Simulation summary

Q: What does DFT (PBEsol) give for ordered Si₀.₅Sn₀.₅ [P6₃mc] ((0001)-plane biaxial strain: +3%)?
A: The volume is 28 Å³ per atom.

Q: What does vdW-DF2 give for ZrNb₂N [P4/nmm]?
A: The volume is 16 Å³ per atom.

Q: What does BEEF-vdW give for Pd2Zn3 [P-3m1]?
A: The volume is 17 Å³ per atom.

Task: estimate the DFT (PBEsol) result for Mo3AsP2 [R32] (R32 order with 42% unlike pairs).
Answer: volume 15 Å³ per atom

When unstrained HfPdSi (Pnma) is measured, the volume is 16.05 Å³/atom (diffraction).
Task: estimate the r2SCAN meta-GGA result for HfPdSi [Pnma] ((001)-plane biaxial strain: -1.5%).
Answer: volume 16 Å³ per atom

Q: What does SevenNet-l3i5 (machine-learned potential) give for TiMoCo₆ [P-6m2] ((0001)-plane biaxial strain: -1%)?
A: The volume is 11 Å³ per atom.

Task: estimate the EAM (force field) result for Mo₂Co₃Al [Cmmm] (at a pressure of 2 GPa) (remark: doubtful: it relaxed to a cell whose proportions differ from the given one's by over 8%).
Answer: volume 13 Å³ per atom

Task: estimate the HSE06 hybrid DFT result for Mg2AlBiO6 [R3] (+1.6% biaxial strain in the (0001) plane).
Answer: volume 11 Å³ per atom

Task: estimate the r2SCAN meta-GGA result for LiNiO₆I [P312].
Answer: volume 11 Å³ per atom

Task: estimate the DFT (PBEsol) result for MoRu [Pm-3m].
Answer: volume 15 Å³ per atom

Q: What does r2SCAN meta-GGA give for Pd₂In₃ [P-3m1]?
A: The volume is 20 Å³ per atom.

Task: estimate the r2SCAN meta-GGA result for Co₂RuNiCu₃ [Fmm2] (ordered I4mm structure with 40% unlike-atom pairs) (remark: doubtful).
Answer: volume 12 Å³ per atom

Task: estimate the MACE-MPA-0 (machine-learned potential) result for Au5PS4Cl2 [Cm].
Answer: volume 24 Å³ per atom

Task: estimate the DFT (PBEsol) result for CSi₄ [Imm2] ((001)-plane biaxial strain: +1.5%).
Answer: volume 16 Å³ per atom

Q: What does EAM (force field) give for PtPd2Al [Fmmm] (-1% uniaxial strain along [100]) (remark: doubtful)?
A: The volume is 15 Å³ per atom.

In the lab, YC2 (I4/mmm) shows a volume of 13.95 Å³/atom (diffraction).
Task: estimate the DFT (PBEsol) result for tetragonal YC2 [I4/mmm].
Answer: volume 13 Å³ per atom

Task: estimate the PET-OMat-S (machine-learned potential) result for InAl₃N₂P₂ [P3m1].
Answer: volume 16 Å³ per atom

Q: What does HSE06 hybrid DFT give for VRh8 [I4/mmm] (at 9 GPa)?
A: The volume is 13 Å³ per atom.

Task: estimate the DFT-LDA result for HfTaMoS₆ [R3] (remark: doubtful).
Answer: volume 18 Å³ per atom

Q: What does DFT (PBEsol) give for Sr₂Ru₄CuSb₃ [P-4m2]?
A: The volume is 21 Å³ per atom.

Task: estimate the r2SCAN+D3(BJ) result for InGaAlTe₃ [Cm] ((001)-plane biaxial strain: +2.4%).
Answer: volume 34 Å³ per atom

Q: What does DFT (PBEsol) give for AlNb2Mo [Immm]?
A: The volume is 16 Å³ per atom.

Task: estimate the PET-OMAD-S (machine-learned potential) result for Nb₃ZnIn₂ [P4/mmm] (at a pressure of 3 GPa).
Answer: volume 17 Å³ per atom

Task: estimate the MACE-MPA-0 (machine-learned potential) result for NbW₂AgAl₅ [C2] ((100)-plane biaxial strain: +1%).
Answer: volume 16 Å³ per atom

Task: estimate the r2SCAN meta-GGA result for Be₃Zn₃S₄Te₂ [P3m1].
Answer: volume 20 Å³ per atom

Q: What does r2SCAN meta-GGA give for Hf3ZrSb2As2 [P-3m1] (P-3m1 order with 20% unlike pairs)?
A: The volume is 22 Å³ per atom.

Task: estimate the DFT (PBEsol) result for CsKNa2Te2 [I-4m2].
Answer: volume 37 Å³ per atom

Task: estimate the MACE-MPA-0 (machine-learned potential) result for Ge₃Si₄C₅ [P3m1].
Answer: volume 13 Å³ per atom

Task: estimate the r2SCAN meta-GGA result for V₃Al₂C₂N₃ [R3m] ((10-10)-plane biaxial strain: -1%).
Answer: volume 9 Å³ per atom

Q: What does Stillinger-Weber (force field) give for Hg₃S₂Te [Cm]?
A: The volume is 28 Å³ per atom.

Q: What does MS0 give for YAg₂Sb [P6₃/mmc]?
A: The volume is 22 Å³ per atom.

Experimentally, unstrained TiO2 (Pnma) has a volume of 11.43 Å³/atom (diffraction).
Q: What does r2SCAN meta-GGA give for ramsdellite TiO₂ [Pnma] (uniaxial strain ε = -1.5% along [010])?
A: The volume is 11 Å³ per atom.